DFT results

Calculations on wurtzite magnesium telluride [P6₃mc, no. 186] with MACE-MPA-0 (machine-learned potential) yield a relative energy vs. the sphalerite-type polymorph of -3.75 meV per atom.
Calculations on HgO (mercury monoxide) [P3₂21, no. 154] with PBE+D4 yield an average volume per atom of 17.0 A^3/atom. In experiments on HgO (Imm2), the volume is 16.13 Å³/atom (diffraction).
Calculations on VS2 [P-3m1] (+3.6% biaxial strain in the (0001) plane) with LDA (remark: doubtful: it includes the strain energy of another functional's geometry) yield an elastic strain energy of 43.27 meV per atom.
With PET-OMAD-S (machine-learned potential), we obtain for La2PtAlSn2 [Imm2] a formation energy of -0.81 eV atom⁻¹.
Calculations on Al₂PCl [R3̄m, no. 166] (at the lattice parameters of In₂PCl) with PBE yield a calculated bandgap energy of 0.00 eV.
With PBE+rVV10L+U, we obtain for Tl₂Pb₂CrO₆ [I4/mmm, no. 139] a density of electronic states g(E) within roughly 0.4 eV on either side of the Fermi level of 0.416 states/eV per atom, a spin polarization near the Fermi level of 33.92 % and a largest single-site spin moment (m_max) of 2.072 Bohr magnetons.
With r2SCAN, we obtain for In2GaSb3 [Cc] (-1% biaxial strain in the (010) plane) a longest Sb–neighbour distance in the first coordination sphere of 2.837 Å and a (010) out-of-plane strain of 0.650 %.
With HSE06@PBE, we obtain for ZrSiO₄ (zirconium(IV) silicate) [P2₁2₁2, no. 18] (at the lattice parameters of GeSiO₄) a calculated bandgap energy of 5.18 eV. Measurements on unstrained ZrSiO4 (I41/amd) find a band gap of 7.1 eV (estimate from synchrotron-excited luminescence spectra).
With r2SCAN+SOC, we obtain for Ga₄AsSb₃ [Amm2, no. 38] (remark: doubtful: it includes the strain energy of another functional's geometry) a formation energy of -0.26 eV atom⁻¹.
With rev-vdW-DF2, we obtain for a 2D sheet of Zr₃Se₄Te₂ (at the lattice parameters of Pt₃Se₄Te₂) (remark: doubtful) an E_vac − E_F of 5.34 eV.
Calculations on Cs₂Pb₂ClBr₅ [Fmm2, no. 42] with rev-vdW-DF2 yield a conduction-band effective mass of 0.23 mₑ.
Calculations on Al₂Au [I4/mcm, no. 140] (biaxially strained by +0.75% in the (110) plane) with PET-OMAD-S (machine-learned potential) yield an average volume per atom of 17.2 A^3/atom. In experiments on unstrained Al2Au (Fm-3m), the volume is 18.00 Å³/atom (diffraction).